Computed values

When Tl3AsS4 in Pnma (on the r2SCAN+rVV10 structure) is calculated with G0W0@HSE06, the calculated VBM–CBM gap is 2.8 eV. When it is measured, the band gap is 1.8 eV.

We ran r2SCAN+U+rVV10, with HSE06's ε∞ on trigonal FeBr2 in #164 and found that its static relative permittivity is 7.

We ran PBE0 on KTA (KTiO(AsO4)) and found that its cell parameter a is 13.161 Å, its b-axis lattice constant is 6.591 Å and its c-axis lattice parameter is 10.782 Å. In experiments on KTiO(AsO4) (Pna21), a = 13.13, b = 6.581, c = 10.781 Å (diffraction, on the paper's own axes).

We ran AM05, under hydrostatic pressure on tetragonal spinel Mn3O4 and found that its K0 is 120 GPa. When Mn3O4 (I41/amd) is measured, the bulk modulus is 137.4 GPa.